DFT results

DFT-PBEsol gives TiPbCSn (P3m1) a mean atomic volume of 20.4 Å^3/atom.

PET-MAD-S 1.6 (machine-learned potential) gives chalcopyrite silver gallium selenide (#122) a mean atomic volume of 24.9 Å^3/atom. Measurements on AgGaSe2 (I-42d) find a volume of 24.42 Å³/atom (diffraction).

DFT-r2SCAN predicts that ordered Hf₀.₂₅Ti₀.₇₅O₂ (#12) has a mean atomic volume of 10.9 Å^3/atom.

PET-OMat-S (machine-learned potential) gives LiLaNb₂O₇ (#119) a mean atomic volume of 14.1 Å^3/atom.

MACE-MPA-0+D3(BJ) (machine-learned potential) predicts that anti-Ruddlesden–Popper Ca₄Bi₂O has a mean atomic volume of 26.1 Å^3/atom.

PET-OMat-S (machine-learned potential) predicts that Au₂CuSn₃ (#164) ([0001] axis strained uniaxially by -0.75%) has a mean atomic volume of 22.3 Å^3/atom.

DFT-PBE predicts that ScBiAl₂O₆ (#146) ((0001) biaxial strain, ε = +2%) has a mean atomic volume of 11.0 Å^3/atom.

GFN1-xTB (tight binding) gives zirconium disulfide (#137) a mean atomic volume of 21.0 Å^3/atom.